hybrid DFT (HSE06) predicts that tetragonal K2ZnGeSe4 (P4/nbm, no. 125) has a formation energy per atom of -0.92 eV atom⁻¹.
DFT-PBEsol gives orthorhombic BeHgGe2P4 (Aem2, no. 39) a formation energy per atom of -0.08 eV atom⁻¹.
hybrid DFT (HSE06) predicts that orthorhombic PdCu4 (Immm, no. 71) has a formation energy per atom of -0.10 eV atom⁻¹.
MACE-MPA-0 (machine-learned potential) gives Al3BP4 (Amm2) a formation energy per atom of -0.38 eV atom⁻¹.
SevenNet-0 (machine-learned potential) predicts that tetragonal FeMnAl2 (P4/mmm, no. 123) has a formation energy per atom of -0.32 eV atom⁻¹.
hybrid DFT (HSE06) gives U3ReO12 (Im-3m) (remark: doubtful: it includes the strain energy of another functional's geometry) a formation energy per atom of -2.71 eV atom⁻¹.
Experiment gives GeS (orthorhombic, Pnma) a formation enthalpy of -69 kJ/mol. r2SCAN+rVV10 gives GeS (Pmma) a formation energy per atom of -0.30 eV atom⁻¹.
DFT (r2SCAN) predicts that monoclinic SrTa2V2O11 (Cm, no. 8) has a formation energy per atom of -3.00 eV atom⁻¹.
Experimentally, C6H4S4 (P21/c) has a formation enthalpy of 290.8 kJ/mol (from the enthalpy of combustion). HSE06+D3(BJ) predicts that alpha-tetrathiafulvalene (C6H4S4) (P21/c) has a formation energy per atom of 0.14 eV atom⁻¹.
hybrid DFT (HSE06) gives rhombohedral CsRb2Ag3BiSb (R3m, no. 160) a formation energy per atom of -0.38 eV atom⁻¹.
rev-vdW-DF2 gives TiSe2 (R-3m) a formation energy per atom of -1.14 eV atom⁻¹.
DFT-PBEsol gives monoclinic BeZn3S3Se (Cm, no. 8) a formation energy per atom of -0.80 eV atom⁻¹.
DFT (r2SCAN) predicts that orthorhombic NbIr2Co (Amm2, no. 38) has a formation energy per atom of -0.45 eV atom⁻¹.
DFT (r2SCAN) predicts that trigonal MgZn2Se3 (P-3m1, no. 164) has a formation energy per atom of -0.83 eV atom⁻¹.
SevenNet-l3i5 (machine-learned potential) predicts that tetragonal La2Mn3ZnGe4 (P-4m2, no. 115) has a formation energy per atom of -0.49 eV atom⁻¹.
DFT (r2SCAN) predicts that tetragonal ZnSn2Se3 (I4/mmm, no. 139) has a formation energy per atom of -0.41 eV atom⁻¹.
Measurements on TiAg (P4/nmm) find a formation enthalpy of -3.199 kJ/mol (powder, direct synthesis calorimetry). hybrid DFT (HSE06) gives tetragonal TiAg (P4/mmm, no. 123) a formation energy per atom of 0.21 eV atom⁻¹.
hybrid DFT (HSE06) predicts that tetragonal SrMnNiAs2 (I-4m2, no. 119) (remark: doubtful: it includes the strain energy of another functional's geometry) has a formation energy per atom of -0.70 eV atom⁻¹.
hybrid DFT (HSE06) gives tetragonal MoRh4 (I4/mmm, no. 139) a formation energy per atom of -0.11 eV atom⁻¹.
DFT (LDA) gives orthorhombic GePbMg2O4 (Pmm2, no. 25) (remark: doubtful: it includes the strain energy of another functional's geometry) a formation energy per atom of -1.95 eV atom⁻¹.
DFT (r2SCAN) gives hexagonal Sc3IrCu2Al3 (P-62m, no. 189) a formation energy per atom of -0.66 eV atom⁻¹.
optB88-vdW predicts that tetragonal Cr2Ru3Sn (P4/mmm, no. 123) (remark: doubtful: it includes the strain energy of another functional's geometry) has a formation energy per atom of 0.21 eV atom⁻¹.
DFT (r2SCAN) predicts that orthorhombic CsAg3F6 (Cmmm, no. 65) has a formation energy per atom of -1.63 eV atom⁻¹.
DFT (r2SCAN) gives tetragonal In2Sc3Ga2P7 (I4mm, no. 107) a formation energy per atom of -0.67 eV atom⁻¹.